Simulation summary

Calculations on Sn3Pt2S8Se2 [P3m1] (-1% uniaxial strain along [11-20]) with rVV10 (remark: doubtful: the gap is so narrow that the bands may be crossed or inverted) yield a calculated band-gap energy of 0.11 eV. Calculations on HfTaB$_{4}$ [Pmmm] (on the lattice of HfZrB4) with mBEEF yield a calculated band-gap energy of 0.00 eV. With HISS, we obtain for CSi$_{3}$ [Cm] a calculated band-gap energy of 0.00 eV. With HSE06 hybrid DFT, we obtain for CsKNaSb [P$\bar{3}$m1] (-3% uniaxial strain along [11-20]) a calculated band-gap energy of 0.93 eV. With RS-DDH, we obtain for GaNH$_{2}$ [R3m] a calculated band-gap energy of 5.64 eV. Calculations on Ti$_{4}$AlSiN$_{2}$ [P$\bar{6}$m2] with HSE06 hybrid DFT yield a calculated band-gap energy of 0.00 eV. Calculations on Rb$_{2}$NaIrO$_{6}$ [Fm$\bar{3}$m] with DFT-LDA yield a calculated band-gap energy of 0.27 eV. Calculations on RuSbAs [P2$_{1}$/c] with DFT-LDA yield a calculated band-gap energy of 0.00 eV. With DFT-LDA, we obtain for MgHgO$_{2}$ [R$\bar{3}$m] a calculated band-gap energy of 1.75 eV. With HISS, we obtain for BaHfSb$_{2}$O$_{8}$ [C2/m] a calculated band-gap energy of 5.32 eV. Calculations on Sc$_{2}$In$_{2}$N [R$\bar{3}$m] with optPBE-vdW yield a calculated band-gap energy of 0.00 eV. With HSE06 hybrid DFT, we obtain for Pb2HfTiO6 [Imm2] (at 8 GPa) a calculated band-gap energy of 2.82 eV. Calculations on In2GaN3 [P-3m1] with GW (G₀W₀@HSE06) yield a calculated band-gap energy of 1.53 eV. Measurements on unstrained MgSe (zinc blende, F-43m) find a band gap of 4.05 eV (300 K). With HSE06 hybrid DFT, we obtain for zinc-blende MgSe [F-43m] (+2% biaxial strain in the (110) plane) a calculated band-gap energy of 3.39 eV. Calculations on Bi$_{2}$Si$_{2}$O$_{7}$ [C2/m] (at 12 GPa) with mBEEF yield a calculated band-gap energy of 3.14 eV. Calculations on Ba$_{2}$HfS$_{4}$ [I4/mmm] (-0.75% biaxial strain in the (001) plane) with HISS+SOC yield a calculated band-gap energy of 2.05 eV. Calculations on Au$_{3}$Al [P$\bar{6}$m2] with r2SCAN meta-GGA yield a calculated band-gap energy of 0.00 eV. Experimentally, unstrained BaTiO3 (P4mm) has a band gap of 3.2 eV. Calculations on rhombohedral BTO [R3m] (+2.4% biaxial strain in the (0001) plane, other dimensions held) with LMBJ yield a calculated band-gap energy of 3.47 eV. Calculations on MoO$_{2}$I$_{2}$ [C2/c] (at 2 GPa) with r²SCAN+rVV10 yield a calculated band-gap energy of 0.00 eV. In experiments on GaS (P63/mmc), the band gap is 2.55 eV (derivative of transmittance and reflectance spectra). Calculations on gallium(II) sulfide [Pnnm] with r2SCAN meta-GGA yield a calculated band-gap energy of 2.13 eV. With HSE06 hybrid DFT, we obtain for AlSiTe [C2/m] a calculated band-gap energy of 1.50 eV. Calculations on KInS [P2$_{1}$/m] with DFT-LDA (remark: doubtful: it relaxed to a cell whose proportions differ from the given one's by over 8%) yield a calculated band-gap energy of 0.75 eV. With MS2, we obtain for MoAl [P6$_{3}$/mmc] (on the lattice of TaAl) a calculated band-gap energy of 0.00 eV. Calculations on AuCuGaAl [Cmme] with r²SCAN+SOC yield a calculated band-gap energy of 0.00 eV. Calculations on Cs$_{2}$Zn$_{2}$SnTe$_{4}$ [C2/m] (on the lattice of Cs2Cd2SnTe4) with r2SCAN meta-GGA yield a calculated band-gap energy of 0.60 eV. With HISS+SOC, we obtain for Na2ZnSnTe4 [I-4] a calculated band-gap energy of 2.15 eV. With B1WC, we obtain for LiHfPtAl [F$\bar{4}$3m] (on the lattice of LiHfPtIn) a calculated band-gap energy of 1.79 eV. Calculations on Cs2PbCl2At2 [I4/mmm] (at 6 GPa) with HSE12s yield a calculated band-gap energy of 2.40 eV. Calculations on Hf$_{2}$SnN [P6$_{3}$/mmc] (on the lattice of Ti2SnN) with r²SCAN+SOC yield a calculated band-gap energy of 0.00 eV. Calculations on Pb2CdI6 [P-31m] (-2.25% biaxial strain in the (0001) plane, other dimensions held) with DD-RSH-CAM yield a calculated band-gap energy of 3.54 eV. With HSE06 hybrid DFT, we obtain for TiCuPt [P6$_{3}$/mmc] a calculated band-gap energy of 0.00 eV. Experimentally, InS (Pnnm) has a band gap of 1.9 eV (single crystal, 300 K, optical measurements). With PBEsol+D3(BJ), we obtain for indium monosulfide [C2/m] a calculated band-gap energy of 0.76 eV.